Simulation summary

## Na4FeO3 (Cc, monoclinic), uniaxially strained by +2% along [001]
LDA+U results
computed band gap Eg: 1.06 eV

## Ga6BAs3Sb4 (R3m)
PET-OMat-S (machine-learned potential) results
formation enthalpy: -0.08 eV per atom

## CdSnO3 (R32), +1.5% biaxial strain in the (0001) plane
DFT-r2SCAN results
strain energy: 5.547 meV/atom
mean in-plane normal stress in the tension-positive convention: 4.552 GPa

## HfTiO4 (Pmmn)
DFT-PBE results
formation enthalpy: -3.11 eV per atom
measured: HfTiO4 (orthorhombic alpha-PbO2 type, disordered, Pbcn): formation enthalpy = -2034 kJ/mol (powder, 298 K, oxide-melt solution calorimetry with tabulated oxide enthalpies)

## Pb2MgS2Se (P3m1)
DFT-PBEsol results
hole effective mass mh* harmonically averaged over directions: 0.186 m₀

## GaAl2BAs4 (Cm, monoclinic), +2.4% uniaxial deformation along [100], cell otherwise fixed
DFT-r2SCAN results
average electron effective mass: 0.17 m₀

## Zr4Al3 (P6/mmm, hexagonal)
DFT-PBE results
mean atomic volume: 19.7 Å^3/atom

## FeNbTe4 (P2/m, monoclinic)
rev-vdW-DF2 results
magnetic moment per atom: 0.10 μ_B/atom

## anatase TiO2 (I41/amd), -2.25% uniaxial strain along [001]
DFT-PBE results
average lateral strain: 0.662 %

## rock-salt lead monoselenide (Fm-3m, cubic)
DFT-PBEsol results
D_calc: 8.374 g/cm³
nearest-neighbor distance averaged over all atoms: 3.050 Å
lattice parameter along the a axis: 6.100 Å
avg. NN distance at the Pb site (6 neighbors): 3.050 Å
measured: density = 8.15 g/cm³ (300 K), a = 6.124 Å

## Ni2SSe (R-3m)
WC results
formation enthalpy: -0.26 eV per atom

## alpha-trigermanium tetranitride
HSE06@PBE results
computed direct gap Eg,dir: 3.767 eV